Computed values

AlB2PAs2 in #44, +2% uniaxial strain along [010], other dimensions held; WC; computed E_g^dir 1.091 eV
NiInBi in #186; PBEsol+DMFT; highest long-lived on-site d-electron moment in the paramagnetic (PM) phase 0.070 μB; largest equal-time local magnetic moment of any d shell 0.944 μB; quasiparticle mass enhancement 1.192
B20 RuSi, +2.25% biaxial strain in the (001) plane; WC; average volume per atom 13 Å^3/atom
Y2Ir2Cu in #71; r2SCAN meta-GGA; lowest zone-centre optic mode frequency (negative when imaginary) 89.46 cm-1
SrCa2TeO6 in #148; GW (G₀W₀@HSE06); computed E_g^dir 6.881 eV
CsKS in #131; MACE-MPA-0 (machine-learned potential); C11 18.80 GPa; C12 12.13 GPa; C13 5.37 GPa; C33 27.15 GPa; C44 -2.89 GPa
CsBeBr2Cl in #36; PET-OMAD-S (machine-learned potential); formation energy -1.6 eV atom⁻¹
C4S6 in #14; DFT-LDA; formation energy 0.3 eV atom⁻¹
CoNi5 in #65; PET-OMat-S (machine-learned potential); average volume per atom 11 Å^3/atom
rock-salt PbTe in #225, +1.5% uniaxial strain along [110]; r2SCAN meta-GGA; average volume per atom 35 Å^3/atom [measured: unstrained PbTe (Fm-3m): volume = 29.18 Å³/atom (diffraction)]
TaVPt6 in #65, +0.8% biaxial strain in the (001) plane; r2SCAN meta-GGA; a 5.566 angstrom; b lattice parameter 8.038 angstrom; lattice parameter c 5.493 angstrom; density 18.95 g/cc; mean nearest-neighbour distance 2.736 angstrom; minimum first-shell distance around Pt 2.725 angstrom
TaNb3P4O4 in #8; GGA-PBEsol (remark: without LO-TO splitting); highest-frequency Γ mode without LO–TO splitting 774 cm-1
MgCdSe2 in #123; HSE06 hybrid DFT; lowest zone-centre optic mode frequency (negative when imaginary) 53.80 cm-1
Sr4Po3S in #221; optB88-vdW; conduction-band effective mass 0.34 m₀
LaCuIn2Si in #44; MACE-MPA-0 (machine-learned potential) (remark: doubtful: it relaxed to a cell whose proportions differ from the given one's by over 8%); formation energy -0.3 eV atom⁻¹
TaIrPtNi in #47; GGA-PBEsol; formation energy -0.6 eV atom⁻¹
Ti4AuAsO2 in #187; r2SCAN meta-GGA; computed bandgap energy 0.0 eV
LaScCu2 in #225; HSE06 hybrid DFT (remark: doubtful); mean magnitude of the group velocity on the Fermi surface 4.438 10⁵ m/s
BTaO4 in #141; GGA-PBEsol; computed bandgap energy 3.6 eV
ZrGe in #63, on the lattice of ZrSi; r2SCAN meta-GGA; density of electronic states g(E) within roughly 0.2 eV on either side of the Fermi level 0.279 states/eV per atom; mean magnitude of the group velocity on the Fermi surface 4.706 10⁵ m/s
Al2SeSCl2 in P-1; DFT-LDA; computed bandgap energy 3.3 eV
NbMo in Pm-3m; r2SCAN meta-GGA (remark: without LO-TO splitting); highest-frequency Γ mode without LO–TO splitting 256 cm-1
NaRuF6 in #148, +1% biaxial strain in the (0001) plane; r2SCAN meta-GGA (remark: doubtful: two programs disagree under PBEsol); a 5.283 angstrom; lattice parameter c 14.63 angstrom; lattice strain perpendicular to the (0001) planes -0.629 % [measured: unstrained NaRuF6 (R-3): a = 5.31, c = 14.77 Å (powder XRD)]
SrRu2Ga3 in #191; r2SCAN meta-GGA (remark: doubtful: two programs disagree under PBEsol); ab-plane ρ × λ 26.88 10⁻¹⁶ Ω m²